Calculated properties

crystal	space group	measured	method	result
trigonal Ru2RaO6	P-31m	-	r2SCAN	magnetic polarization (J = μ_0M) from r2SCAN 0.00 T
BaCu2Ge2	I4/mmm	-	r2SCAN	heat of formation -0.34 eV/atom
hexagonal Zn2Th	P6/mmm	-	r2SCAN	theoretical Eg 0.00 eV
Cr2B	Fddd	Cr2B (I4/mcm): volume 9.67 Å³/atom (diffraction)	r2SCAN	volume per atom 9.3 Å³/atom
cubic InPdFe6N2	Fm-3m	-	r2SCAN	heat of formation -0.04 eV/atom
triclinic MoVFeO7	P-1	-	r²SCAN+U	volume per atom 23.7 Å³/atom
hexagonal Re3Ba5O15Cl	P63cm	-	HSE06	theoretical minimum direct band gap 4.14 eV
hexagonal ZrBe3N3	P-6m2	-	r2SCAN	total magnetic moment per atom 0.00 Bohr magnetons per atom
rhombohedral BaPbF6 (barium hexafluoroplumbate)	R-3m	-	HSE06	heat of formation -2.79 eV/atom
tetragonal BaLiSb	P4/nmm	-	HSEsol	theoretical Eg 0.63 eV
monoclinic TcO3F (pertechnetyl fluoride)	P21/c	-	PBE	total magnetic moment per atom 0.00 Bohr magnetons per atom
hexagonal Al2Ti	P63/mmc	-	r2SCAN	total magnetic moment per atom 0.00 Bohr magnetons per atom